DFT results

1. CaPdAgSi2 [I-4m2, No. 119]: PET-OMAD-S (machine-learned potential) volume 18 Å3/atom
2. Li9Bi2Sb [Immm, No. 71]: PBEsol volume 18 Å3/atom
3. La6LuScO2 [Fm-3m, No. 225], (001)-plane biaxial strain: -0.5%: MACE-MPA-0 (machine-learned potential) volume 27 Å3/atom
4. TaV2MoO6 [R3], at 7.5 GPa: HSE06 (remark: doubtful) volume 11 Å3/atom
5. AuAgCu [I4mm]: SOGGA11 volume 16 Å3/atom
6. Ti3VCN3 [Pmm2, No. 25]: r2SCAN volume 9 Å3/atom
7. TiIr7 [Fm-3m, No. 225], (001)-plane biaxial strain: -2%: PBEsol volume 14 Å3/atom
8. Pb3CdS2Se2 [R3m, No. 160]: HSE06 volume 26 Å3/atom
9. Al3P2As [Imm2, No. 44]: PBEsol volume 21 Å3/atom
10. Cs4AuLiAs2 [C2/m, No. 12]: AM05 volume 36 Å3/atom
11. GaRhF6 [R-3, No. 148]: PET-MAD-S 1.6+D3(BJ) (machine-learned potential) volume 11 Å3/atom
12. carbon dioxide (CO2) [Ibam, No. 72]: PBEsol volume 8 Å3/atom; vs experiment: CO2 (Pa-3): volume = 14.82 Å³/atom (150 K, diffraction)